argyrodite (Ag8GeS6) by r2SCAN -> average volume per atom 20.1 Å³/atom [experiment: volume 19.99 Å³/atom (diffraction)]
ZrB12 [Fm-3m] by revPBE+D3 -> average volume per atom 7.5 Å³/atom [experiment: volume 7.82 Å³/atom (293 K, diffraction)]
barium chromate(V) (Ba3Cr2O8) [R-3m, #166] by LDA -> average volume per atom 14.6 Å³/atom [experiment: volume 15.68 Å³/atom (296 K, diffraction)]
trititanic acid (Ti3O5(OH)2) [C2/m, #12] by MS2 -> average volume per atom 11.7 Å³/atom [experiment: volume 11.31 Å³/atom (300 K, diffraction)]
CuP2 [P21/c] by PBEsol -> average volume per atom 15.6 Å³/atom [experiment: volume 16.14 Å³/atom (diffraction)]
Ba6SbB3S12 [P21/c, #14] by HSEsol -> average volume per atom 24.9 Å³/atom [experiment: volume 25.59 Å³/atom (293 K, diffraction)]
cesium silver bismuth chloride double perovskite [Fm-3m, #225] by HSEsol -> average volume per atom 30.6 Å³/atom [experiment: volume 31.43 Å³/atom (293 K, diffraction)]
B2 PdLu by vdW-DF-cx -> average volume per atom 19.5 Å³/atom [experiment: volume 19.91 Å³/atom (diffraction)]
Ti2CS MAX phase by r2SCAN -> average volume per atom 12.5 Å³/atom [experiment: volume 12.49 Å³/atom (diffraction)]
Au2Tm [I4/mmm, #139] by revTPSS -> average volume per atom 19.6 Å³/atom [experiment: volume 19.69 Å³/atom (diffraction)]
antimony(III) fluoride (SbF3) [Ama2, #40] by revPBE -> average volume per atom 22.8 Å³/atom [experiment: volume 16.76 Å³/atom (diffraction)]
wurtzite aluminum nitride by vdW-DF-cx -> average volume per atom 10.5 Å³/atom [experiment: volume 10.43 Å³/atom (diffraction)]
Bi2Cs3I6Cl3 [P-3m1, #164] by r2SCAN+D3 -> average volume per atom 42.2 Å³/atom
Zn3P2S8 [P-4n2, #118] by vdW-DF3-opt2 -> average volume per atom 21.0 Å³/atom [experiment: volume 21.31 Å³/atom (diffraction)]
copper(II) metaarsenite (CuAs2O4) [P42/mbc, #135] by optB88-vdW -> average volume per atom 15.2 Å³/atom [experiment: volume 14.65 Å³/atom (diffraction)]
BST50 (BaSrTi2O6) [Fm-3m, #225] by optB86b-vdW -> average volume per atom 12.4 Å³/atom